DFT results

Ba6In2O9 in I4/m by DFT-r2SCAN -> volume 19.4 Å³ per atom
NiIrGa2 in Fm-3m, (110) surface, no spin by r2SCAN+rVV10 -> work function 4.93 eV
AgZn3GaS5 in P1 by DFT-HSE06 -> computed band gap 2.80 eV
(1 0 0)-oriented Cs4PdTe2Br2 surface in Cmmm by r2SCAN+rVV10 (remark: perhaps lowered by a distortion) -> surface energy 0.35 J/m²
In4Sb3As in P-43m by r2SCAN+rVV10 -> volume 33.0 Å³ per atom
In2Ga4S9 in Cmc21 by DFT-HSE06 -> computed least direct gap 2.80 eV
Zn3WN4 in P63mc by DFT-HSE06 -> computed band gap with spin-orbit coupling 3.93 eV, energy above competing phases -121 meV/atom; vs experimental value: Zn3WN4 (Pmn21): band gap = 4.0 eV (powder, diffuse reflectance)
Li4Ag5CuCd4In10S24 in P1 by r2SCAN+rVV10 -> computed band gap 1.21 eV
Cu3Ta6WO19 in P63/m by DFT-r2SCAN -> volume 11.7 Å³ per atom
W3TeSe5 in Cmc21 by r2SCAN+rVV10 -> formation energy -0.51 eV per atom
TaW3 in C2/m, single copper impurity atom by DFT-r2SCAN -> heat of solution of Cu 1.87 eV, heat of solution of Cu at saturation 1.87 eV, change of volume by one atom of Cu -2.1 Å³, excess of the heat at saturation over that from the element 0.00 eV
(1 1 0)-oriented EuZrSi2O7 surface in C2 by DFT-r2SCAN (remark: may be polar) -> surface energy 1.33 J/m²
Re3Ni2Ir in Pmma by DFT-r2SCAN -> density 18.23 g/cm³, energy above competing phases 75 meV/atom, cohesive energy 6.59 eV/atom, states at Fermi level 0.69 per eV per atom
Ga3Sn4Sb3O20 in Cmm2 by DFT (LDA) -> magnetic moment 0.00 μB per atom
BaCu3O4 in Cmmm by r2SCAN+U+rVV10 -> shear modulus 41 GPa, Young's modulus 108 GPa
BaSc8As2Se8 in P2/m by DFT-r2SCAN -> computed band gap 0.00 eV
(0001)-oriented MnAu3Sn4 surface in P3m1 by RPBE -> adsorption energy of H by RPBE 0.18 eV, adsorption energy of CO by RPBE -0.03 eV, adsorption energy of H less that of CO by RPBE 0.20 eV
Hf29Sn18 in R32, no spin by DFT-r2SCAN -> density 11.69 g/cm³, cohesive energy 5.58 eV/atom, states at Fermi level 0.612 per eV per atom
ZrNb2Cl6 in P-1 by r2SCAN+rVV10 -> magnetic moment 0.00 μB per atom
Mn5O8 in Pmn21 by r2SCAN+U -> magnetic moment 0.69 μB per atom
Co7Ge2 in C2/m by DFT-r2SCAN -> volume 11.2 Å³ per atom
Bi2HfS5 in Pnma by r2SCAN+rVV10 -> volume 21.6 Å³ per atom
CsSiTe2 in P42/nmc by DFT-HSE06 -> computed least direct gap 2.32 eV, computed band gap with spin-orbit coupling 2.21 eV
Ni3IrAs3Se5 in P1 by DFT-r2SCAN -> largest atomic moment 0.87 μB, magnetisation 0.00 T, size of the spin polarisation at Fermi level 0.00 %, lead of parallel spins over the best other order -21 meV per magnetic atom
Sc2Pd3Ga in P-3m1 by DFT-r2SCAN -> formation energy -0.88 eV per atom
(0 0 1)-oriented Hf3Zr2N4 surface in C2/m by DFT-r2SCAN -> work function 3.24 eV
PbCu2SiS4 in I-42m by DFT-HSE06 -> volume 20.1 Å³ per atom
Te2Se in P-3m1 by rev-vdW-DF2 -> magnetic moment 0.00 μB per atom
silver orthovanadate in C2/c by DFT-r2SCAN -> bulk modulus 71 GPa
WFeSi in F-43m by DFT-r2SCAN -> formation energy -0.16 eV per atom
(1 1 0)-oriented Sr2ZrSnSi2O10 surface in P-1, against: GaN by DFT-r2SCAN -> semilocal electron affinity 2.08 eV
(0 4 1)-oriented Pd5Cu2Ga surface in Pbam by DFT-r2SCAN -> work function 4.91 eV